Simulation summary

## Al2CuNi (P4/mmm, No. 123), +3% [001] uniaxial strain
r²SCAN results
remark: without LO-TO splitting
top zone-centre optical mode: 340 cm⁻¹

## CuAg (Pm-3m)
AM05 results
remark: without LO-TO splitting
top zone-centre optical mode: 201 cm⁻¹

## C5Ge3 (P-43m, No. 215)
GGA-PBE results
remark: without LO-TO splitting
top zone-centre optical mode: 811 cm⁻¹

## L12 MnPt3 (Pm-3m), at 3 GPa
r²SCAN results
remark: without LO-TO splitting
top zone-centre optical mode: 218 cm⁻¹

## R8 Si (R-3, No. 148), +1% biaxial strain parallel to (0001)
SCC-DFTB (tight binding) results
remark: without LO-TO splitting
top zone-centre optical mode: 476 cm⁻¹
lab value: unstrained Si (diamond, Fd-3m): highest zone-centre phonon = 520.2 cm⁻¹ (single crystal, 298 K, Raman scattering)

## wurtzite AlN (P63mc), +2.4% uniaxial strain along [11-20], other dimensions held
GGA-PBEsol results
remark: without LO-TO splitting
top zone-centre optical mode: 699 cm⁻¹
lab value: AlN (F-43m): highest zone-centre phonon = 646 cm⁻¹ (film, infrared spectroscopic ellipsometry)

## CaSnSe2 (R-3m)
MACE-MPA-0 (machine-learned potential) results
remark: without LO-TO splitting
top zone-centre optical mode: 181 cm⁻¹

## ordered PbHf0.5Ti0.5O3 (Amm2, No. 38)
SevenNet-0 (machine-learned potential) results
remark: without LO-TO splitting
top zone-centre optical mode: 683 cm⁻¹

## CuGaSi (P4/nmm, No. 129)
GGA-PBE results
remark: without LO-TO splitting
top zone-centre optical mode: 297 cm⁻¹

## SnGe (F-43m), +3% biaxial strain in the (001) plane, other dimensions held
GGA-PBEsol results
remark: without LO-TO splitting
top zone-centre optical mode: 211 cm⁻¹

## InN4Sc2Y (P4mm, No. 99)
PET-MAD-S 1.6 (machine-learned potential) results
remark: without LO-TO splitting
top zone-centre optical mode: 608 cm⁻¹

## Ga6Se7 (P21/m)
PET-OMAD-S (machine-learned potential) results
remark: doubtful: it relaxed to a cell whose proportions differ from the given one's by over 8%; without LO-TO splitting
top zone-centre optical mode: 297 cm⁻¹

## AsCu3P (Pmm2, No. 25)
GGA-PBE results
remark: without LO-TO splitting
top zone-centre optical mode: 345 cm⁻¹

## MoN5Ti4 (R-3m, No. 166)
PET-OMat-S (machine-learned potential) results
remark: without LO-TO splitting
top zone-centre optical mode: 562 cm⁻¹

## HfO8Si2Sn (I-4m2, No. 119)
SevenNet-l3i5 (machine-learned potential) results
remark: without LO-TO splitting
top zone-centre optical mode: 968 cm⁻¹

## ordered Ge0.25Si0.75 (Imm2, No. 44), +1% biaxial strain parallel to (010)
GGA-PBEsol results
remark: without LO-TO splitting
top zone-centre optical mode: 485 cm⁻¹
lab value: Ge0.25Si0.75 (diamond-type random alloy, Fd-3m): highest zone-centre phonon = 502 cm⁻¹ (film, 300 K, Raman scattering)

## B5InN3Sb3 (C2, No. 5)
PET-MAD-S 1.6+D3(BJ) (machine-learned potential) results
remark: without LO-TO splitting
top zone-centre optical mode: 1429 cm⁻¹

## 3R-MoSe2, -1% biaxial strain parallel to (0001)
PBE+D3(BJ) results
remark: without LO-TO splitting
top zone-centre optical mode: 349 cm⁻¹
lab value: MoSe2 (2H, P63/mmc): highest zone-centre phonon = 353 cm⁻¹ (few layers, film, 2 layers, 300 K, confocal Raman)

## As3BiSe2Te4, nanosheet, lattice fixed to that of BiSb3Se2Te4
GGA-PBE results
remark: without LO-TO splitting
top zone-centre optical mode: 195 cm⁻¹

## AlAs2Ga2P (Imm2, No. 44), -0.5% biaxial strain parallel to (001)
GGA-PBE results
remark: without LO-TO splitting
top zone-centre optical mode: 406 cm⁻¹

## S2W (P6_3/mmc, No. 194), +2% [11-20] uniaxial strain
PET-OMAD-S+D3(BJ) (machine-learned potential) results
remark: without LO-TO splitting
top zone-centre optical mode: 435 cm⁻¹
lab value: unstrained S2W (P63/mmc): highest zone-centre phonon = 438.3 cm⁻¹ (powder, 300 K, infrared reflectance)

## BaCa2Sb2 (P-3m1, No. 164)
PET-OMat-S (machine-learned potential) results
remark: without LO-TO splitting
top zone-centre optical mode: 176 cm⁻¹

## SiV3 (Fm-3m, No. 225)
GGA-PBEsol results
remark: without LO-TO splitting
top zone-centre optical mode: 377 cm⁻¹

## Cs2F6Si (Fm-3m, No. 225), ε = +2% along [111], all other strain components zero
GGA-PBEsol results
remark: without LO-TO splitting
top zone-centre optical mode: 702 cm⁻¹
lab value: unstrained Cs2F6Si (Fm-3m): highest zone-centre phonon = 723 cm⁻¹ (powder, infrared absorption in Nujol mull)